First-principles data

Calculations on YTeCl (Pmmn) with r2SCAN+rVV10 yield a calculated least direct gap of 1.79 eV.
Calculations on CsSnCl<sub>3</sub> (R3m) with HSEsol yield a calculated least direct gap of 2.34 eV, a calculated band gap with spin-orbit coupling of 2.10 eV, a density of 3.43 g/cm³ and an energy above competing phases of 18 meV/atom. Experimentally, CsSnCl3 (Pm-3m) has an optical gap of 2.83 eV (at room temperature, by diffuse reflectance, on a powder). Experimentally, CsSnCl3 (cubic perovskite, Pm-3m) has a band gap of 2.83 eV (powder, 300 K, UV-visible diffuse reflectance). Experimentally, CsSnCl3 (monoclinic, P21/c) has a density of 3.46 g/cm³ (single crystal, X-ray density).
Calculations on alpha-CsPbI<sub>3</sub> (Pm-3m) with HSE06 hybrid DFT yield a calculated least direct gap of 1.80 eV.
Calculations on GeS<sub>2</sub> (Fdd2) with r2SCAN meta-GGA yield a calculated least direct gap of 2.88 eV.